compound, space group, case, theory, remark, result, experimental value
MgAl2Se4, Aem2, -, DFT-LDA, -, calculated band gap 2.1 eV, -
ZnMnLa₂As₂S₂, "P4̄m2, tetragonal", -, HSEsol, -, net magnetization 0.0 μB per atom, -
C8H12O4, P-1, -, r²SCAN+D3(BJ), doubtful, harmonic mean of the directional hole effective masses 2.446 m0, -
TiHf₇C₂N₂, "Pmm2, orthorhombic", -, MACE-MPA-0 (machine-learned potential), -, V/N 16 Å^3/atom, -
GeSeTe, -, "sheet, +1% in-plane biaxial strain", SOGGA, -, calculated band gap 0.0 eV, -
Cd₂HfZrN₄ (cadmium hafnium zirconium nitride), "P2/m, monoclinic", -, DFT (PBEsol), without LO-TO splitting, top zone-centre optical mode 611 1/cm, -
ordered Mg₀.₂₅Zn₀.₇₅Se, "Cm, monoclinic", -, PET-OMat-S (machine-learned potential), -, V/N 24 Å^3/atom, -
Sn3GeO8, Pmmm, -1% biaxial strain in the (010) plane, DFT (PBEsol), -, calculated minimum direct band gap 0.895 eV, -
intermetallic TaPd, "P4/nmm, tetragonal", "uniaxial [100] strain of +2%, laterally clamped", r2SCAN meta-GGA, -, mean nearest-neighbour distance 2.716 Å; shortest Ta–neighbor distance in the first coordination shell 2.716 Å; longest Ta–neighbour distance in the first coordination sphere 3.357 Å, -
In5Ga3Se7S, P3m1, -, HSE06+D3, -, calculated band gap 1.3 eV, -
SrTi₂O₄ (strontium titanium oxide), "Cmcm, orthorhombic", -, r2SCAN meta-GGA, -, V/N 11 Å^3/atom, -
Zr₂Co₃NiSi₄ (zirconium cobalt nickel silicide), "C222, orthorhombic", -, PET-OMat-S (machine-learned potential), -, Voigt–Reuss–Hill shear modulus 85.86 GPa; isotropic Young's modulus in the Voigt–Reuss–Hill (VRH) scheme 220.3 GPa; Poisson's ratio ν_H in the Hill approximation 0.283; polycrystalline longitudinal elastic wave velocity v_l 6.616 km/s; v_t (polycrystal) 3.642 km/s; θ_D^el 506.2 K, -
intermetallic Sr₂PdGa₃, "Fmmm, orthorhombic", -, BEEF-vdW, -, V/N 26 Å^3/atom, -
C₄HN₅, "P2₁/c, monoclinic", -, r²SCAN+D3(BJ)-ATM, -, harmonic mean of the directional hole effective masses 5.460 m0, -
HfTiVS₆ (hafnium titanium vanadium sulfide), "P312, trigonal", -, r²SCAN+D3(BJ), doubtful, DOS near E_F (about ±0.2 eV) 0.351 states/eV per atom, -
NiCdF₆ (nickel cadmium fluoride), "R3̄, rhombohedral", -1% uniaxial deformation along [0001], r2SCAN meta-GGA, -, V/N 12 Å^3/atom, -
intermetallic Ti₂Nb₃Ni₅, "P4/mmm, tetragonal", -, HSE06 hybrid DFT, -, calculated band gap 0.0 eV, -
monoclinic NbTe₂, -, +2.25% uniaxial deformation along [010], DFT (PBEsol), -, V/N 26 Å^3/atom, unstrained NbTe2 (C2/m): volume 26.20 Å³/atom (diffraction)
TiBaAs₂O₈, "C2/m, monoclinic", -, DFT-LDA, -, calculated minimum direct band gap 2.539 eV, -
SrRuFeP₂ (strontium ruthenium iron phosphide), "I4̄m2, tetragonal", -, HSE06 hybrid DFT, -, DOS near E_F (about ±0.2 eV) 0.268 states/eV per atom, -
MnRh2WO8, Cmmm, -1.2% biaxial strain in the (100) plane, r2SCAN meta-GGA, -, calculated band gap 0.0 eV, -
GdY₃Cu₂O₈ (gadolinium yttrium copper oxide), "Amm2, orthorhombic", -2% uniaxial deformation along [010], DFT (PBEsol), -, lattice parameter a 5.443 Å; unit-cell edge length b 5.309 Å; cell length c 11.66 Å; volumetric mass density 6.692 g/cm³; mean nearest-neighbour distance 2.084 Å; shortest O–neighbor distance in the first coordination shell 1.900 Å, -
C2H8ClNOGe, P-1, at 1.5 GPa, DFT-LDA, -, calculated band gap 3.6 eV, -
Eu₂H₃Cl, "P3̄m1, trigonal", "(0001) biaxial strain, ε = +1.6%", HISS, -, V/N 17 Å^3/atom, -